## wurtzite-derived Zn$_2$PN$_3$
r²SCAN results
unit-cell parameter a: 9.329 Å
unit-cell edge length b: 5.448 Å
unit-cell parameter c: 4.931 Å
calculated density: 5.400 g/cm³
average nearest-neighbor distance: 1.756 Å
shortest N–neighbor distance in the first coordination shell: 1.613 Å
experimental value: a = 9.418, b = 5.44, c = 4.948 Å (powder X-ray diffraction, on the paper's own axes)

## Nb$_8$Ag in I4/mmm, -0.5% biaxial strain in the (001) plane
r²SCAN results
unit-cell parameter a: 9.721 Å
unit-cell parameter c: 3.411 Å
calculated density: 8.769 g/cm³
average nearest-neighbor distance: 2.829 Å
shortest Ag–neighbor distance in the first coordination shell: 2.888 Å
maximum distance from Ag to its first-shell neighbors: 3.411 Å

## BaHfN$_2$ in P4/nmm
r²SCAN results
unit-cell parameter a: 4.122 Å
unit-cell parameter c: 8.397 Å
calculated density: 8.003 g/cm³
average nearest-neighbor distance: 2.228 Å
experimental value: a = 4.128, c = 8.382 Å (powder, diffraction)

## MnP-type WP in Pnma, -2% uniaxial strain along [100]
r²SCAN results
unit-cell parameter a: 5.622 Å
unit-cell edge length b: 3.279 Å
unit-cell parameter c: 6.254 Å
calculated density: 12.38 g/cm³
average nearest-neighbor distance: 2.448 Å
shortest P–neighbor distance in the first coordination shell: 2.448 Å
experimental value: WP (MnP-type orthorhombic, Pnma): a = 5.722, b = 3.243, c = 6.211 Å (300 K, Pnma setting, powder X-ray diffraction, on the paper's own axes); unstrained WP (MnP-type, Pnma): density 12.3 g/cm³

## CoPO$_4$ in C2/m
r2SCAN+D3(BJ) results
unit-cell parameter a: 10.07 Å
unit-cell edge length b: 2.673 Å
unit-cell parameter c: 4.704 Å
calculated density: 4.527 g/cm³
average nearest-neighbor distance: 1.731 Å
mean separation ⟨d⟩ between phosphorus and its 6 closest neighbors: 1.735 Å

## Cs3AgTe in P63/m, -0.5% uniaxial strain along [0001]
r²SCAN results
unit-cell parameter a: 10.06 Å
unit-cell parameter c: 5.590 Å
calculated density: 4.295 g/cm³
average nearest-neighbor distance: 3.443 Å
shortest Cs–neighbor distance in the first coordination shell: 3.506 Å
maximum distance from Cs to its first-shell neighbors: 3.938 Å

## MgZnO2 in P-6m2, +0.8% uniaxial strain along [1-100]
r²SCAN results
unit-cell parameter a: 3.488 Å
unit-cell parameter c: 4.269 Å
calculated density: 4.519 g/cm³
average nearest-neighbor distance: 2.007 Å
shortest Mg–neighbor distance in the first coordination shell: 2.007 Å
maximum distance from Mg to its first-shell neighbors: 2.135 Å

## ordered chalcopyrite ZnSnP$_2$, +1.5% uniaxial strain along [110]
r²SCAN results
unit-cell parameter a: 5.693 Å
unit-cell parameter c: 11.24 Å
calculated density: 4.484 g/cm³
average nearest-neighbor distance: 2.417 Å
shortest Zn–neighbor distance in the first coordination shell: 2.382 Å
maximum distance from Zn to its first-shell neighbors: 2.393 Å
experimental value: unstrained ZnSnP2 (I-42d): a = 5.65, c = 11.3 Å; unstrained ZnSnP2 (chalcopyrite, I-42d): density 4.52 g/cm³ (298 K, X-ray)

## Li$_2$SnGeSe$_3$S in Cm, +0.8% biaxial strain in the (100) plane
r²SCAN results
unit-cell parameter a: 8.475 Å
unit-cell edge length b: 9.696 Å
unit-cell parameter c: 6.144 Å
calculated density: 4.034 g/cm³
average nearest-neighbor distance: 2.409 Å
shortest Ge–neighbor distance in the first coordination shell: 2.253 Å

## Ba$_2$AlNbO$_6$ in Fm-3m, +2% uniaxial strain along [111]
r²SCAN results
unit-cell parameter a: 8.010 Å
calculated density: 6.342 g/cm³
average nearest-neighbor distance: 2.154 Å
shortest Al–neighbor distance in the first coordination shell: 1.986 Å
maximum distance from Al to its first-shell neighbors: 1.986 Å
average Poisson strain: -0.364 %

## Ga$_2$AlBP$_4$ in I-42m
r²SCAN results
unit-cell parameter a: 5.255 Å
unit-cell parameter c: 10.35 Å
calculated density: 3.500 g/cm³
average nearest-neighbor distance: 2.146 Å
mean separation ⟨d⟩ between gallium and its 4 closest neighbors: 2.340 Å

## Mg$_2$Zn$_2$STe$_3$ in Cm
r²SCAN results
unit-cell parameter a: 14.39 Å
unit-cell edge length b: 4.294 Å
unit-cell parameter c: 7.459 Å
calculated density: 4.354 g/cm³
average nearest-neighbor distance: 2.544 Å
conventional-cell β: 100.6 °

## Rb$_3$CuI$_2$ in Immm, +1.5% biaxial strain in the (001) plane
HSE06 results
unit-cell parameter a: 5.296 Å
unit-cell edge length b: 7.517 Å
unit-cell parameter c: 15.54 Å
calculated density: 3.081 g/cm³
average nearest-neighbor distance: 3.694 Å
shortest Rb–neighbor distance in the first coordination shell: 3.678 Å

## GeSi$_5$C$_2$ in Pmm2, +3.6% uniaxial strain along [100]
r²SCAN results
unit-cell parameter a: 3.455 Å
unit-cell edge length b: 3.597 Å
unit-cell parameter c: 9.769 Å
calculated density: 3.243 g/cm³
average nearest-neighbor distance: 2.108 Å
shortest Si–neighbor distance in the first coordination shell: 1.970 Å

## AlSb in F-43m, -1% uniaxial strain along [111]
r²SCAN results
unit-cell parameter a: 6.172 Å
calculated density: 4.203 g/cm³
average nearest-neighbor distance: 2.664 Å
shortest Sb–neighbor distance in the first coordination shell: 2.664 Å
maximum distance from Sb to its first-shell neighbors: 2.675 Å
average Poisson strain: 0.208 %
experimental value: unstrained AlSb (zincblende, F-43m): a = 6.136 Å (298 K), density 4.22 g/cm³

## Zn2SnTe2Se2 in P2, at 4 GPa
r²SCAN results
unit-cell parameter a: 5.728 Å
unit-cell edge length b: 5.642 Å
unit-cell parameter c: 5.754 Å
calculated density: 5.919 g/cm³
average nearest-neighbor distance: 2.496 Å
shortest Se–neighbor distance in the first coordination shell: 2.436 Å

## Heusler TiFe2Sn in Fm-3m
r²SCAN results
unit-cell parameter a: 5.990 Å
calculated density: 8.601 g/cm³
average nearest-neighbor distance: 2.594 Å
mean separation ⟨d⟩ between titanium and its 8 closest neighbors: 2.594 Å
experimental value: a = 6.063 Å (powder, 295 K)

## ZrZnAl$_2$ in Cmmm
r²SCAN results
unit-cell parameter a: 5.765 Å
unit-cell edge length b: 5.769 Å
unit-cell parameter c: 4.020 Å
calculated density: 5.231 g/cm³
average nearest-neighbor distance: 2.863 Å
mean separation ⟨d⟩ between zirconium and its 12 closest neighbors: 2.870 Å

## α-ZnP$_2$, +2% biaxial strain in the (001) plane
r²SCAN results
unit-cell parameter a: 5.160 Å
unit-cell parameter c: 18.17 Å
calculated density: 3.496 g/cm³
average nearest-neighbor distance: 2.242 Å
shortest P–neighbor distance in the first coordination shell: 2.183 Å
maximum distance from P to its first-shell neighbors: 2.425 Å
experimental value: unstrained ZnP2 (tetragonal, P41212): a = 5.08, c = 18.668 Å, density 3.51 g/cm³

## MgRh$_2$Si in Fm-3m
r²SCAN results
unit-cell parameter a: 5.952 Å
calculated density: 8.135 g/cm³
average nearest-neighbor distance: 2.577 Å

## Ta$_2$AuAl in P4/mmm
r²SCAN results
unit-cell parameter a: 2.859 Å
unit-cell parameter c: 8.214 Å
calculated density: 14.49 g/cm³
average nearest-neighbor distance: 2.823 Å

## B$_3$NP$_2$ in Imm2, +2.4% uniaxial strain along [001]
r²SCAN results
unit-cell parameter a: 2.998 Å
unit-cell edge length b: 8.995 Å
unit-cell parameter c: 4.346 Å
calculated density: 3.071 g/cm³
average nearest-neighbor distance: 1.732 Å
shortest P–neighbor distance in the first coordination shell: 1.935 Å

## In$_4$NAs$_3$ in R3m, -2.4% biaxial strain in the (0001) plane
r²SCAN results
unit-cell parameter a: 4.029 Å
unit-cell parameter c: 41.37 Å
calculated density: 5.978 g/cm³
average nearest-neighbor distance: 2.441 Å
shortest As–neighbor distance in the first coordination shell: 2.558 Å
maximum distance from As to its first-shell neighbors: 2.643 Å

## BaAlGaSe$_4$ in Ama2, +3% uniaxial strain along [001]
r²SCAN results
unit-cell parameter a: 11.41 Å
unit-cell edge length b: 11.35 Å
unit-cell parameter c: 6.439 Å
calculated density: 4.381 g/cm³
average nearest-neighbor distance: 2.552 Å
shortest Ga–neighbor distance in the first coordination shell: 2.417 Å

## BaVNiP$_2$ in I-4m2, +1.6% biaxial strain in the (110) plane
GGA-PBEsol results
unit-cell parameter a: 3.874 Å
unit-cell parameter c: 12.71 Å
calculated density: 5.379 g/cm³
average nearest-neighbor distance: 2.507 Å
shortest V–neighbor distance in the first coordination shell: 2.302 Å
maximum distance from V to its first-shell neighbors: 2.302 Å

## Fr$_2$ZnF$_5$ in P4/mmm
r²SCAN results
unit-cell parameter a: 6.588 Å
unit-cell parameter c: 4.180 Å
calculated density: 5.550 g/cm³
average nearest-neighbor distance: 2.235 Å
shortest Fr–neighbor distance in the first coordination shell: 3.160 Å
maximum distance from Fr to its first-shell neighbors: 3.294 Å

## Au$_3$Ag$_4$ in Immm, +2.4% uniaxial strain along [010]
r²SCAN results
unit-cell parameter a: 2.855 Å
unit-cell edge length b: 4.252 Å
unit-cell parameter c: 20.12 Å
calculated density: 13.90 g/cm³
average nearest-neighbor distance: 2.855 Å
shortest Ag–neighbor distance in the first coordination shell: 2.855 Å

## Mg$_4$ZnS$_2$Se$_3$ in Imm2, +0.75% biaxial strain in the (001) plane
r²SCAN results
unit-cell parameter a: 4.115 Å
unit-cell edge length b: 20.59 Å
unit-cell parameter c: 5.711 Å
calculated density: 3.182 g/cm³
average nearest-neighbor distance: 2.455 Å
shortest Se–neighbor distance in the first coordination shell: 2.483 Å

## MgZnS$_2$ in P3m1
r²SCAN results
unit-cell parameter a: 3.906 Å
unit-cell parameter c: 6.378 Å
calculated density: 3.031 g/cm³
average nearest-neighbor distance: 2.363 Å
shortest Zn–neighbor distance in the first coordination shell: 2.336 Å
maximum distance from Zn to its first-shell neighbors: 2.375 Å

## Cd$_2$GeSiAs$_4$ in I-4, at 3 GPa
r²SCAN results
unit-cell parameter a: 5.876 Å
unit-cell parameter c: 10.93 Å
calculated density: 5.503 g/cm³
average nearest-neighbor distance: 2.414 Å

## Ge$_5$Si in P3m1
r²SCAN results
unit-cell parameter a: 3.981 Å
unit-cell parameter c: 9.744 Å
calculated density: 4.857 g/cm³
average nearest-neighbor distance: 2.426 Å
shortest Ge–neighbor distance in the first coordination shell: 2.399 Å
maximum distance from Ge to its first-shell neighbors: 2.460 Å

## CsRbTeF$_6$ in P3, +1% biaxial strain in the (0001) plane
r²SCAN results
unit-cell parameter a: 6.723 Å
unit-cell parameter c: 4.361 Å
calculated density: 4.474 g/cm³
average nearest-neighbor distance: 2.248 Å
shortest Te–neighbor distance in the first coordination shell: 1.972 Å
maximum distance from Te to its first-shell neighbors: 2.165 Å